Simulation summary

We ran DFT-PBEsol on Al3PAsSb (Imm2) and found that its longitudinal sound velocity v$_l$ (polycrystalline) is 5.747 km/s, its v$_t$ (polycrystal) is 3.202 km/s and its Debye temperature (elastic) is 368.4 K.
We ran PET-OMat-S+D3(BJ) (machine-learned potential) on In$_2$GaAlSb$_4$ (P$\bar{4}$m2, no. 115) and found that its c$_{44}$ is 29.11 GPa, its Hill-averaged Poisson ratio is 0.296, its theoretical Vickers hardness (H$_v$, empirical model) is 3.209 GPa, its longitudinal sound velocity v$_l$ (polycrystalline) is 3.722 km/s, its v$_t$ (polycrystal) is 2.003 km/s and its Debye temperature (elastic) is 210.0 K.
When Co$_4$GeTi (P$\bar{6}$m2, no. 187) (at 20 GPa) is calculated with SevenNet-l3i5 (machine-learned potential), the average volume per atom is 10.8 Å³ per atom.
We ran DFT-PBEsol on MnP-type CoAs and found that its density ρ is 8.633 g/cc, its mean distance to the closest neighbouring atom is 2.280 angstrom, its unit-cell edge length a is 5.246 angstrom, its unit cell dimension b is 3.427 angstrom, its lattice parameter c is 5.729 angstrom and its average distance from the Co site to its 6 nearest neighbors is 2.380 angstrom. In experiments on it, the density is 8.22 g/cm³ (orthorhombic, 298 K) and a = 5.286, b = 3.488, c = 5.867 Å (diffraction, on the paper's own axes).
When SrMnBi$_2$ (I$\bar{4}$m2, no. 119) (+2.25% uniaxial strain along [110], other dimensions held) is calculated with DFT-PBEsol, the largest atomic spin magnetic moment is 3.745 μB, the strain energy per atom is 3.816 meV atom⁻¹ and the uniaxial stress (+ tensile, − compressive) is 1.990 GPa. Experimentally, unstrained SrMnBi2 (I4/mmm) has an ordered moment of 3.75 μB (single crystal, for Mn, 10 K, single-crystal neutron diffraction).
We ran PET-OMat-S (machine-learned potential) on Nb$_3$W$_3$C$_4$ (P4mm, no. 99) (at 2.5 GPa) and found that its average volume per atom is 12.3 Å³ per atom.
When YTaO4 (P21) (+1% biaxial strain in the (001) plane) is calculated with HSE06@PBE, the computed band gap E$_g$ is 4.97 eV. As measured, unstrained YTaO4 (phase not stated) has an optical gap of 5.0 eV (luminescence excitation spectrum).
We ran DFT-PBEsol on W$_2$CoB$_2$ (Immm, no. 71) (at 2 GPa) and found that its maximum distance from W to its first-shell neighbors is 2.841 angstrom and its volume strain ε$_V$ is -0.544 %.
When Mo$_4$Se$_5$Te$_3$ (P3m1, no. 156) is calculated with PBE+D3(BJ), the average volume per atom is 21.3 Å³ per atom.
We ran DFT-r2SCAN on YB$_3$O$_6$ (Ibam, no. 72) (+2.4% biaxial strain in the (100) plane) and found that its harmonic average of the effective mass of holes over crystal directions is 2.109 m0, its strain energy per atom is 13.71 meV atom⁻¹ and its mean in-plane stress σ$_∥$ (positive = tensile) is 8.910 GPa.
We ran LAK on Y$_2$InGaO$_6$ (R3, no. 146) (at 4 GPa) (remark: doubtful) and found that its harmonic average of the effective mass of holes over crystal directions is 2.683 m0.
We ran rev-vdW-DF2 on NiBr2 (R-3m) and found that its average volume per atom is 23.2 Å³ per atom. Experimentally, it has a volume of 24.21 Å³/atom (diffraction).
We ran WC on MoZrTi$_2$Si$_4$ (Pmmm, no. 47) and found that its density of states N(E) averaged over approximately E$_F$ ± 0.2 eV is 0.515 states/eV per atom.
When InAgSn$_2$O$_6$ (I$\bar{4}$2m, no. 121) is calculated with SevenNet-0 (machine-learned potential), the average volume per atom is 12.9 Å³ per atom.
We ran PBE+D3(BJ) on HfSnS$_2$Se$_2$ (P3m1, no. 156) (-4.5% biaxial strain in the (0001) plane) and found that its strain energy per atom is 49.02 meV atom⁻¹ and its mean in-plane stress σ$_∥$ (positive = tensile) is -7.914 GPa.
We ran DFT-PBEsol on MnS (P63/mmc) (at 2 GPa) (remark: doubtful) and found that its ⟨v$_F$⟩ is 3.483 10⁵ m/s.